Calculated properties

Calculations on orthorhombic MgCu2Si (Cmcm) with r2SCAN (remark: metallic, and in good metals electrons carry most of the heat) yield a Pugh's ductility index (B/G) of 2.73, a longitudinal sound velocity of 5.11 km s⁻¹, a shear sound velocity of 2.54 km s⁻¹, a vm of 2.85 km s⁻¹, a θD of 349 K and a minimal lattice thermal conductivity (k_min) of 0.96 W/(m·K).

Calculations on triclinic Er2Co(SO4)2(TeO3)2 (P-1) with r2SCAN+U yield a Pugh's ductility index (B/G) of 1.59, a longitudinal sound velocity of 4.14 km s⁻¹, a shear sound velocity of 2.42 km s⁻¹, a vm of 2.68 km s⁻¹, a θD of 337 K and a minimal lattice thermal conductivity (k_min) of 0.89 W/(m·K).

Calculations on monoclinic C4H18B12 (C2/c) with r2SCAN+rVV10 yield a Pugh's ductility index (B/G) of 2.18, a longitudinal sound velocity of 3.55 km s⁻¹, a shear sound velocity of 1.89 km s⁻¹, a vm of 2.12 km s⁻¹, a θD of 310 K and a minimal lattice thermal conductivity (k_min) of 0.99 W/(m·K).

Calculations on hexagonal Zr6InSn (P-6m2) with r2SCAN (remark: metallic, and in good metals electrons carry most of the heat) yield a Pugh's ductility index (B/G) of 3.04, a longitudinal sound velocity of 4.53 km s⁻¹, a shear sound velocity of 2.17 km s⁻¹, a vm of 2.44 km s⁻¹, a θD of 258 K and a minimal lattice thermal conductivity (k_min) of 0.62 W/(m·K).

With r2SCAN+rVV10, we obtain for BaCaS2 (P63/mmc) a Pugh's ductility index (B/G) of 1.69, a longitudinal sound velocity of 5.05 km s⁻¹, a shear sound velocity of 2.91 km s⁻¹, a vm of 3.23 km s⁻¹, a θD of 320 K and a minimal lattice thermal conductivity (k_min) of 0.67 W/(m·K).

Calculations on B20 CoGe (P2_13) with r2SCAN (remark: metallic, and in good metals electrons carry most of the heat) yield a Pugh's ductility index (B/G) of 1.83, a longitudinal sound velocity of 5.41 km s⁻¹, a shear sound velocity of 3.04 km s⁻¹, a vm of 3.38 km s⁻¹, a θD of 439 K and a minimal lattice thermal conductivity (k_min) of 1.2 W/(m·K). In the lab, it shows a Debye temperature of 403 K (calorimetric, T^3 term of the low-temperature heat capacity).

With r2SCAN, we obtain for Sc4Au2ZnGa (R-3m) (remark: metallic, and in good metals electrons carry most of the heat) a Pugh's ductility index (B/G) of 3.02, a longitudinal sound velocity of 4.28 km s⁻¹, a shear sound velocity of 2.05 km s⁻¹, a vm of 2.30 km s⁻¹, a θD of 257 K and a minimal lattice thermal conductivity (k_min) of 0.65 W/(m·K).

Calculations on MoPt9Al2 (P4/mmm) with r2SCAN (remark: metallic, and in good metals electrons carry most of the heat) yield a Pugh's ductility index (B/G) of 2.61, a longitudinal sound velocity of 4.66 km s⁻¹, a shear sound velocity of 2.35 km s⁻¹, a vm of 2.63 km s⁻¹, a θD of 318 K and a minimal lattice thermal conductivity (k_min) of 0.86 W/(m·K).